formula, space group, case, functional, remark, result, expt.
trigonal Zn3Ni2PtZr3, "P31m, #157", -, GGA-PBEsol, -, density of states N(E) averaged over approximately EF ± 0.4 eV 0.713 states/eV per atom, -
monoclinic Pd7Ta, "C2/m, #12", "lithium dopant on a palladium site (Li_Pd) (next to 8 Pd and 4 Ta), sublattice concentration 1/28", HSE06, doubtful, energy of substitution 0.30 eV, -
Ag5In2Sn, Pmmm, "neutral Ag vacancy (site 3 of 4), 32-atom cell, from the pure elements", GGA-PBEsol, -, formation energy E_f 0.40 eV, -
tetragonal CoTa2, "I4/mcm, #140", -, r²SCAN, -, unit-cell edge length a 6.080 Å; unit-cell parameter c 4.965 Å; calculated density 15.23 g cm⁻³; mean nearest-neighbour (NN) spacing 2.559 Å; shortest nearest-neighbor distance 2.483 Å, "a = 6.116, c = 4.969 Å (diffraction)"
trigonal GaBiTeO6(11-20) surface, "P312, #149", 10.4 Å thick, HSE06, -, surface energy γ 1.04 J m⁻², -
rock-salt scandium monosulfide, -, "indium dopant on a scandium site (In_Sc), sublattice concentration 1/27", SG4, -, density of states N(E) averaged over approximately EF ± 0.4 eV 0.498 states/eV per atom, -
trigonal IrNaRb2Br6(10-10) surface, "P-3m1, #164", 19.1 Å thick, HSE06, -, computed minimum direct band gap 3.300 eV, -
cubic Na2KP(110) surface, "Fm-3m, #225", 12.7 Å thick, HSE12s, -, computed minimum direct band gap 0.861 eV, -
hexagonal La3CaTe4, "P63/mmc, #194", "neutral lanthanum antisite on the calcium site (La_Ca), 64-site supercell, all Δμ = 0 relative to the elemental phases", MACE-MPA-0 (machine-learned potential), -, formation energy E_f -0.10 eV, -
tetragonal AlZn2AgSe4, "I-42m, #121", -, r²SCAN, -, electron band mass 0.14 m_0, -
Pb4Si4Ge5C3, Imm2, -, PET-MAD-S 1.6 (machine-learned potential), doubtful: the cell and its end members may not have kept one structure, mixing energy relative to PbSiGe2 and PbSiC2 in the Amm2 structure 106.9 meV/atom, -
hexagonal Ag3Ni2La, "P6/mmm, #191", "manganese dopant on a nickel site (Mn_Ni), sublattice concentration 1/12", r²SCAN, -, unit-cell edge length a 5.410 Å; unit-cell parameter c 4.345 Å; ⟨d⟩ from the doped site to its 6 NNs 2.756 Å; relative change in volume per atom 1.349 %, -